We ran HSEsol on cadmium germanium diphosphide chalcopyrite and found that its calculated least direct gap is 1.77 eV and its density is 4.69 g/cm³. In the lab, CdGeP2 (I-42d) shows a band gap of 1.8 eV and a density of 4.48 g/cm³ (chalcopyrite).